PBEsol gives TiAg2Al (space group No. 123) a ΔEf of -0.06 eV/atom.
PET-OMat-S+D3(BJ) (machine-learned potential) gives palmierite-type Ba3Nb2O8 (space group No. 166) (+1% (0001) biaxial strain) a volume per atom of 18.0 Å³ per atom. In experiments on unstrained Ba3Nb2O8 (R-3m), the volume is 17.29 Å³/atom (diffraction).
MACE-MPA-0+D3(BJ) (machine-learned potential) predicts that C8H4Cl2N2 (space group C2/c) (at 1 GPa) (remark: doubtful: it relaxed to a cell whose proportions differ from the given one's by over 8%) has a volume per atom of 12.2 Å³ per atom. Experiment gives C8H4Cl2N2 (C2/c) at ambient pressure a volume of 12.25 Å³/atom (120 K, diffraction).
vdW-DF-cx gives PtN2O2 (space group No. 166) a volume per atom of 13.5 Å³ per atom.
LDA predicts that Ge7S5Se2 (space group No. 12) (remark: doubtful: it includes the strain energy of another functional's geometry) has a ΔEf of -0.30 eV/atom.
LDA predicts that Co4IrNiAl2 (space group No. 65) has a magnetic moment per atom of 0.32 μB per atom.
HSE06 gives Na2TlNbO4 (space group No. 121) a calculated band gap of 4.57 eV.
r2SCAN predicts that titanium orthosilicate (space group No. 65) has a calculated direct gap Eg,dir of 1.493 eV.